Computed values

crystal; space group; system; experiment; functional; result
ZrSe2; R-3m; two-dimensional crystal, 2L; ZrSe2 (P-3m1): electron affinity = 5.02 eV ((001) face, photoemission threshold minus known band gap); vdW-DF-cx; electron affinity 5.23 eV
RhSb; Pnma; (001) surface, 9.5 Å film; -; r2SCAN+SOC; work function 4.74 eV
MnTlCs2Cl6; Fm-3m; -; -; PBEsol; lowest optical phonon at the zone centre (negative if imaginary) 29.38 cm⁻¹
InSb; -; Al incorporated on the In sublattice (Al_In), on 1 of 16 sublattice sites; -; r2SCAN; substitution energy 0.01 eV
ZrTiAg; P4/nmm; -; -; SevenNet-l3i5 (machine-learned potential); "shear modulus (Hill average) 30.22 GPa; Young's modulus (Hill average) 83.33 GPa; elastic constant C11 130.0 GPa; elastic constant C12 103.5 GPa; elastic constant C13 100.5 GPa; elastic constant C33 167.1 GPa"
AlMo2C; R3m; Nb incorporated on the Mo sublattice (Nb_Mo) (site 2 of 2), on 1 of 14 sublattice sites; -; r2SCAN+rVV10; substitution energy -0.85 eV
Ga3AgPt4Ca2; P-4m2; neutral Pt-site vacancy (V_Pt) (site 3 of 3), 40-atom simulation cell, with respect to the elemental phases; -; PET-OMat-S (machine-learned potential); defect formation energy 1.17 eV
orthorhombic antiperovskite Sr3SiO; -; -; -; PBEsol; energy of formation -1.38 eV/atom
AuBa3 (110) surface; Cmcm; film 8.4 angstroms in thickness; -; r2SCAN+rVV10; work function 2.36 eV
TiSc3N4; Pm-3m; -; -; PET-OMat-S (machine-learned potential); bulk modulus 204 GPa
tetragonal perovskite HfSrO3; -; In incorporated on the Hf sublattice (In_Hf), on 1 of 6 sublattice sites; -; PBEsol; substitution energy 8.04 eV
Ga4CuPt3Ca2; P-4m2; neutral Ga on the Pt site (Ga_Pt) (4-fold site), 30 atoms/cell; -; r2SCAN+D3(BJ); density of states within about 0.4 eV of the Fermi level 0.423 states/eV per atom